[VASP (PBEsol)] 4H-SiC crystal grown in hydrogen (10^−1 bar, 1900 °C, anion share 1) with Al incorporated at 10^18.3 cm⁻³ (remark: hydrogen from H2 or its compound with the anion, whichever gives it the lower chemical potential): base-10 logarithm of the hole concentration per cm³ = 17.67, E_A − E_V = 0.160 eV, log10 of the compensating charge density in cm⁻³ = 13.97, supersaturation Δμ = -1.39 eV
[DFT-r2SCAN] LaScAu(001) surface (space group Pnma): workfunction = 2.78 eV
[DFT-r2SCAN] Li6Al2TiO8 (space group P-1): calculated bandgap = 5.17 eV
[DFT-PBE] NiBe3 (space group Pm-3m): formation energy = -0.26 eV/atom
[DFT-r2SCAN] configuration 951291 of 3 F on Si(001): energy difference ΔE with respect to the starting configuration = -1.39 eV
[HSE06 defect energies] crystal of InSe grown at anion share 0 and a temperature of 600 °C, with cadmium doping of 10^17.5 per cm³: E_A − E_V = 0.137 eV
[PET-MAD, by classical dynamics] K2ThH6 (space group P-62m), element: H, temperature: 600, vacancies: 2 (remark: an upper limit): log₁₀ of the hydrogen self-diffusion coefficient (or its upper limit) from molecular dynamics with a universal machine-learning potential at 600 K with 2% of H sites vacant = -6.79 cm²/s, log₁₀ of the MD-simulated 600 K H ionic conductivity σ (H vacancy fraction 2%, universal MLIP, may be an upper limit) = -1.74 S/cm
[HSE (33% exact exchange) defect energies in mass action] crystal of GaAs grown at anion share 0 and a temperature of 900 °C, with germanium doping of 10^17.7 per cm³: base-10 logarithm of the hole concentration per cm³ = 17.54, log10 of the compensating charge density in cm⁻³ = 13.45, common logarithm of the solubility per cubic centimeter = 19.94, supersaturation Δμ = -0.931 eV
[DFT-r2SCAN] Cu2MgS2 (space group P41212): mean atomic volume = 20.5 Å^3/atom
[r2SCAN+rVV10] NaInSi2O6(100) surface (space group C2/c): surface energy γ = 1.35 J m-2
[our DFT code (LDA)] WC electrode on a HfO2/SiO2 bilayer (2.8 nm/0.4 nm) with an oxygen plane containing 1 nitrogen and a contact plane containing 2 platinum and 1 ruthenium: threshold voltage = 0.153 V, base-10 logarithm of the gate leakage current density = -5.96 A/cm², channel charge density = 9.25 10¹²/cm², effective work function of the gate electrode (Φ_m,eff) = 4.36 eV, interface separation work (W_sep) = 3.74 J m-2
[a learned potential, on slabs that it relaxed and DFT didn't] Li2EuS2 (space group P-3m1): average surface energy of the equilibrium crystal shape from slabs relaxed with a machine-learned potential rather than DFT = 0.47 J m-2, surface area share of the dominant form in the equilibrium morphology (slabs relaxed by ML potential, not DFT) = 79 %, flatness of the equilibrium crystal shape from slabs relaxed with a machine-learning potential rather than DFT = 1.17, elongation of the Wulff construction from slabs optimized with a machine learning interatomic potential but not with DFT = 1, Wulff particle sphericity Ψ (surface slabs relaxed by a machine-learning force field, not DFT) = 0.84
[DFT-r2SCAN] MgO: mean atomic volume = 9.2 Å^3/atom [lab value: volume = 9.31 Å³/atom (296 K, diffraction)]
[RPBE] YIrGe2(001) surface (space group Immm): RPBE adsorption energy of C = 2.24 eV
[DFT-r2SCAN] NiIr3 (space group Pm-3m): calculated bandgap = 0.00 eV
[our DFT code (r2SCAN, Freysoldt)] Si-doped AlGaN (38% Al, [Si] = 10^18 cm⁻³) grown at 1300 °C with Δμ(N) = −1 eV: log₁₀ of the free-electron density n_e in cm⁻³ = 17.84, log10 of the cation vacancy concentration in cm⁻³, including vacancies in complexes = 8.294, supersaturation of the n-type dopant = -0.797 eV